First-principles data

formula; space group; system; experiment; functional; remark; result
CoPtB2; I-4m2; -; -; r2SCAN meta-GGA; -; electronic DOS in a window of about ±0.2 eV centered on the Fermi energy 0.263 states/eV per atom
ordered Sn0.2Si0.3Ge0.5; I-4m2; -; -; rev-vdW-DF2; -; V/N 25.1 Å^3/atom
ordered Sn0.5Ge0.5O2; P-421m; applied [001]–[110] shear of +3%; -; rigid-ion Morse (force field); -; "E(ε) − E(0) 4.192 meV atom⁻¹; σ_shear 4.216 GPa"
NiMn3N; Pm-3m; +1.5% strain applied along the [001] axis; -; GGA-PBE; -; magnetic moment 1.51 μ_B/atom
PtMg2; P6222; -; -; GGA-PBEsol; -; electronic DOS in a window of about ±0.4 eV centered on the Fermi energy 0.350 states/eV per atom
ordered Ge0.25Si0.75; P3m1; -1.6% strain applied along the [0001] axis; Ge0.25Si0.75 (diamond-type random alloy, Fd-3m): highest zone-centre phonon 502 cm⁻¹ (film, 300 K, Raman scattering); GGA-PBEsol; without LO-TO splitting; highest Γ-point phonon frequency 493 cm⁻¹
SiSSe; P3m1; -; -; PBEsol0; -; theoretical direct gap Eg,dir 2.972 eV
W3TaS7Se; P3m1; biaxial ε∥ = -1.5%, (0001) plane; -; rev-vdW-DF2; -; V/N 18.3 Å^3/atom
Cu3Rh; Cmmm; biaxial ε∥ = -1.5%, (001) plane; -; GGA-PBE; -; V/N 12.4 Å^3/atom
La2YTaO7; Cmmm; -; -; MACE-MPA-0 (machine-learned potential); -; lowest zone-center optical phonon frequency (negative if imaginary) -111.9 cm⁻¹
V2TiHfSe8; Cmm2; -; -; GGA-PBE; -; V/N 22.9 Å^3/atom
In3BP4; P-43m; 1.5 GPa; -; GLLB-SC; -; conduction-band effective mass 0.28 mₑ